IrSe2 (space group Pa-3) by DFT (LDA) => volume per atom 17.7 Å³ per atom; vs experiment: IrSe2 (Pnma): volume = 19.35 Å³/atom (diffraction)
GeBi2Te4 (space group I-4m2) by PET-OMAD-S (machine-learned potential) (remark: without LO-TO splitting) => highest phonon wavenumber at q = 0 (without LO–TO splitting) 109 1/cm; vs experiment: GeBi2Te4 (R-3m): highest zone-centre phonon = 152 cm⁻¹ (single crystal, 300 K, Raman scattering)
Mo3Nb3CN5 (space group P4mm) by PET-OMat-S (machine-learned potential) => bulk modulus B 316 GPa
hafnium oxide (HfO2) (space group P-3m1), +1.8% shear, axes [11-20] and [0001] by GW (G₀W₀@PBE) => calculated min. direct gap 6.774 eV; vs experiment: unstrained HfO2 (monoclinic, P21/c): smallest direct gap = 5.61 eV (powder, 300 K, diffuse reflectance)
MoSTe (space group R3m) by PBE+D3(BJ) => calculated E_g 0.35 eV
Sn3GeTe3Se (space group R3m), under biaxial strain of -2% in the (0001) plane by DFT-PBEsol => unit-cell parameter a 8.482 angstrom, c-axis lattice parameter 11.14 angstrom, volumetric mass density 6.391 g cm⁻³, ⟨d_NN⟩ 2.829 angstrom, shortest Sn–neighbor distance in the first coordination shell 2.825 angstrom, longest Sn–X distance (X = first-shell neighbor) 3.334 angstrom
RbRu2O6 (space group Fd-3m) by PET-OMat-S (machine-learned potential) => v_L (polycrystal) 6.644 km s⁻¹, v_t (polycrystal) 3.906 km s⁻¹, Debye temperature from elastic constants 527.8 K
Ta2ZrCN2 (space group Pm) by DFT-PBE => heat of formation -0.91 eV atom⁻¹
LaLuAl2O6 (space group P4/mmm) by DFT-PBE => volume per atom 10.6 Å³ per atom
indium oxide (In2O3) (space group C2/m) by DFT-PBEsol => calculated min. direct gap 0.680 eV; vs experiment: In2O3 (cubic, Ia-3): band gap = 2.8 eV
ordered Cs0.5K0.5Br (space group P-3m1), under biaxial strain of -0.75% in the (0001) plane by HSE06+D3(BJ) => calculated min. direct gap 5.549 eV
SrPbTi2O6 (space group Fm-3m) by hybrid DFT (HSE06) (remark: doubtful: the k-points may have missed a band edge, or a crossing of bands) => calculated E_g 3.38 eV; vs experiment: Pb0.5Sr0.5TiO3 (alloy): optical gap = 3.55 eV (film)
PbSnPBi (space group R3m), P = 4 GPa by DFT-PBE => volumetric change -12.97 %
FeCoPd2 (space group Fm-3m) by DFT-PBEsol => heat of formation 0.15 eV atom⁻¹
La2PtAgGe2 (space group P-6m2) by PET-OMAD-S (machine-learned potential) => modulus of rigidity (Hill average) 33.40 GPa, modulus of elasticity (Hill average) 87.76 GPa, elastic stiffness constant C11 164.4 GPa, elastic stiffness constant C12 79.80 GPa, elastic stiffness constant C13 60.37 GPa, elastic stiffness constant C33 69.48 GPa
γ-germanium nitride (space group Fd-3m) by r²SCAN+D3(BJ) (remark: doubtful: it includes the strain energy of another functional's geometry) => heat of formation -0.16 eV atom⁻¹; vs experiment: Ge3N4 (phase not stated): formation enthalpy = -15.1 kcal/mol, or -0.0935 eV/atom (298 K)
HfZrSi2O8 (space group I-4m2), under biaxial strain of -1.5% in the (001) plane by DFT-PBEsol => unit-cell parameter a 6.491 angstrom, c-axis lattice parameter 6.034 angstrom, volumetric mass density 5.929 g cm⁻³, ⟨d_NN⟩ 1.703 angstrom, shortest Si–neighbor distance in the first coordination shell 1.626 angstrom, longest Si–X distance (X = first-shell neighbor) 1.628 angstrom
Mg2Cd6S3Se5 (space group Cm), under biaxial strain of -2% in the (001) plane by DFT-PBE => average electron effective mass 0.12 m0
Mg2GeO4 (space group P-3m1), +1% biaxial strain in the (0001) plane, other dimensions held by DFT-PBE => wavenumber of the lowest-lying optical phonon at the Brillouin zone centre (negative if imaginary) 125.2 1/cm, ⟨ε_∞⟩ 3.143, zero-frequency electronic refractive index (directional average) 1.773, extraordinary minus ordinary refractive index 0.070; vs experiment: unstrained Mg2GeO4 (spinel, Fd-3m): refractive index = 1.768 (at 589 nm)
IrCu3Al8 (space group C2) by DFT (r2SCAN) => average DOS within approximately ±0.4 eV of the Fermi level 0.322 states/eV per atom
In2GaN3 (space group P3m1) by DFT (r2SCAN) => volume per atom 14.2 Å³ per atom
TiNb2MoCo8 (space group P-4m2), under biaxial strain of -2% in the (100) plane by PET-OMat-S (machine-learned potential) => ΔE vs. the undeformed cell 12.93 meV per atom, mean biaxial stress (tension positive) -8.799 GPa
SrCu2O2 (space group I41/amd) by GLLB-SC => calculated E_g 3.40 eV; vs experiment: band gap = 3.3 eV (298 K)
Sb2VMoO8 (space group Pc) by PBE+U => highest spin moment of any atom 1.910 μB